DFT results

## Rb4SCl2 [I4_1/amd]
r2SCAN+rVV10 results
cell volume per atom: 36.7 Å3/atom

## Hf4AuC2N [R-3m]
DFT-r2SCAN results
cell volume per atom: 14.2 Å3/atom

## Na3OI [P6_3/mmc]
r2SCAN+rVV10 results
cell volume per atom: 20.8 Å3/atom

## TiPd4Zn3 [I4/mmm]
DFT-r2SCAN results
cell volume per atom: 14.3 Å3/atom

## InGa2AlO6 [Cm]
DFT-HSE06 results
cell volume per atom: 11.1 Å3/atom

## Ni3Sn4 [C2/m]
DFT-PBEsol results
cell volume per atom: 17.5 Å3/atom
experimental value: volume 17.86 Å³/atom (diffraction)

## PtTiO4 [Cmmm]
DFT-HSE06 results
cell volume per atom: 10.5 Å3/atom

## Mn3Ga2O8 [C2/m]
DFT-r2SCAN results
cell volume per atom: 11.3 Å3/atom

## Fe5SiB2 [I4/mcm]
DFT-r2SCAN results
cell volume per atom: 9.8 Å3/atom

## W2Ni3Si Laves phase
DFT-r2SCAN results
cell volume per atom: 12.0 Å3/atom

## Hf32C16O [R-3m], no spin
DFT-r2SCAN results
cell volume per atom: 16.0 Å3/atom

## ZrFeP [Pnma], no spin
r2SCAN+rVV10 results
cell volume per atom: 13.7 Å3/atom

## CuMo17N36 [R3m]
DFT-r2SCAN results
cell volume per atom: 9.5 Å3/atom

## La6Ir3Te [P2_1/m]
r2SCAN+rVV10 results
cell volume per atom: 30.3 Å3/atom

## Sn2Nb2O7 [C2/m]
r2SCANh results
cell volume per atom: 14.2 Å3/atom

## Zr3Ni3N [Fd-3m]
DFT-r2SCAN results
cell volume per atom: 14.2 Å3/atom

## CaAl2Si2-type BaCd2As2
DFT-r2SCAN results
cell volume per atom: 27.7 Å3/atom

## Cu14ZnIn [P4/mmm]
DFT-r2SCAN results
cell volume per atom: 12.2 Å3/atom

## Sr2VN3 [C2/c]
r2SCAN+rVV10 results
cell volume per atom: 15.8 Å3/atom

## LiAuGa [P-6m2]
DFT-r2SCAN results
cell volume per atom: 16.3 Å3/atom

## CaYBiSe4 [P2/m]
DFT-HSE06 results
cell volume per atom: 28.8 Å3/atom

## Ca5BC4Cl3 [Cmcm]
r2SCAN+rVV10 results
cell volume per atom: 19.0 Å3/atom

## Ba7ZnSn12O32 [Cm]
r2SCANh results
cell volume per atom: 16.1 Å3/atom

## ZrPdSi [Pnma]
DFT-PBEsol results
cell volume per atom: 16.1 Å3/atom

## Zr3GaO [Cmcm]
DFT (LDA) results
cell volume per atom: 16.1 Å3/atom

## Ti3FePd12 [P-6m2]
DFT-r2SCAN results
cell volume per atom: 14.7 Å3/atom

## Sr2CaWO6 [P21/c]
DFT-HSE06 results
cell volume per atom: 13.8 Å3/atom
experimental value: volume 13.84 Å³/atom (293 K, diffraction)

## Zr4TiN5 [I4/m]
DFT-r2SCAN results
cell volume per atom: 11.6 Å3/atom

## La3SbSe2 [Immm]
DFT-r2SCAN results
cell volume per atom: 30.8 Å3/atom

## Nd2MnN3 [Immm]
DFT-r2SCAN results
cell volume per atom: 14.4 Å3/atom

## Li2SrPbO4 [I-42m]
DFT-r2SCAN results
cell volume per atom: 13.2 Å3/atom

## BaGa [R-3m]
vdW-DF-cx results
cell volume per atom: 37.4 Å3/atom